Calculated properties

We ran optB88-vdW on TiWRuAl (F-43m) and found that its volume is 15 Å³ per atom.
When CsK2Bi (Fm-3m) is calculated with PET-MAD-S 1.6+D3(BJ) (machine-learned potential), the volume is 40 Å³ per atom.
We ran PET-OMat-S (machine-learned potential) on Na (elemental sodium) (Im-3m) (at p = 8 GPa) and found that its volume is 24 Å³ per atom. Measurements on Na (Im-3m) at ambient pressure find a volume of 37.71 Å³/atom (5 K, diffraction).
We ran LDA (VWN) on cubic disodium sulfide and found that its mean electron mass is 0.27 electron masses.
When Au2CuIn (P3m1) (using the Au2AgIn cell parameters) is calculated with WC (remark: doubtful), the density of states within about 0.2 eV of the Fermi level is 0.275 states/eV per atom.
We ran PBE on In4SbAs3 (P-43m) and found that its volume is 31 Å³ per atom.
We ran MS2 on GaBP2 (P3m1) ((0001) in-plane biaxial strain of +1%) and found that its energy relative to the unstrained cell is 2.367 meV/atom and its mean in-plane stress, positive in tension is 2.499 GPa.
We ran GW (G₀W₀@PBEsol) on ScAgSe2 (P-3m1) ((0001) in-plane biaxial strain of +1.5%) and found that its calculated band gap is 1.5 eV.
When AlB2-type NbB2 (P6/mmm) is calculated with PBEsol (remark: doubtful), the resistivity at 300 K is 9 μΩ cm. Experimentally, it has a resistivity of 32 μΩ cm (300 K).
When delta-AuSn (P63/mmc) (+1.6% biaxial strain in the (11-20) plane, other dimensions held) is calculated with PBEsol (remark: doubtful), the energy relative to the unstrained cell is 6.979 meV/atom.
When D022 TiAl3 (I4/mmm) is calculated with r2SCAN, the elastic Debye temperature is 697.6 K. In experiments on it, the Debye temperature is 681 K (single crystal, 295 K, from elastic constants, ultrasonic velocities).
We ran PBEsol on K2MgF4 (I4/mmm) and found that its energy of formation is -3.2 eV per atom.